First-principles data

Within GGA-PBEsol, Fe$_6$CoPt$_2$Ni (P4mm) (at 7.5 GPa) is found to have a magnetic moment of 1.9 μB/atom.
L12 Fe$_3$Ga (+2% uniaxial strain along [110]) was studied in OFR2, where its magnetic moment equals 1.8 μB/atom.
copper difluoride (Cmce) (on the lattice of AuF2) was studied in optB88-vdW (remark: doubtful: the run may have ended in a false, metastable or unconverged electronic or spin state), where its magnetic moment equals 0.0 μB/atom.
Ir$_5$Co (C2/m) (spins parallel) was studied in GGA-PBEsol, where its magnetic moment equals 0.1 μB/atom.
Within GGA-PBEsol, Fe$_2$CoPd (I4/mmm) (on the lattice of Fe2CoNi) is found to have a magnetic moment of 1.6 μB/atom.
UMn$_2$Sn$_2$ (I4/mmm) was studied in GGA-PBEsol (remark: not the ground state), where its magnetic moment equals 1.4 μB/atom.
YHf$_2$Co$_3$ (P4/mmm) was studied in GGA-PBEsol (remark: doubtful), where its magnetic moment equals 0.3 μB/atom.
Within GGA-PBEsol, Rb$_2$LiNiF$_6$ (Fm$\bar{3}$m) is found to have a magnetic moment of 0.1 μB/atom.
TaNbMn$_2$Ni$_4$ (P4/mmm) (+0.5% uniaxial strain along [001]) was studied in r²SCAN, where its magnetic moment equals 0.7 μB/atom.
Sc$_5$Co$_4$Si (P4/mmm) was studied in r²SCAN, where its magnetic moment equals 0.2 μB/atom.
URhAl (P$\bar{6}$2m) (+2.25% uniaxial strain along [0001]) was studied in WC, where its magnetic moment equals 0.6 μB/atom. Measurements on unstrained URhAl (P-62m) find a saturation moment per atom of 0.35 μB (single crystal, 2 K, SQUID magnetometry).
Within GGA-PBEsol, Fe$_2$IrZn (Cmmm) (spins up-up-down) is found to have a magnetic moment of 0.4 μB/atom.
Within GGA-PBEsol, UPt$_4$B (P6/mmm) (+1.5% biaxial strain in the (11-20) plane, other dimensions held) is found to have a magnetic moment of 0.4 μB/atom.
Within SCAN, HfPdFeGa (F$\bar{4}$3m) (remark: not the ground state) is found to have a magnetic moment of 0.3 μB/atom.
Within PBEsol+SOC, Eu$_2$Pt (Fm$\bar{3}$m) is found to have a magnetic moment of 4.6 μB/atom.
Within LDA, ReCl6 (P-31m) (+2% biaxial strain in the (0001) plane) is found to have a magnetic moment of 0.0 μB/atom.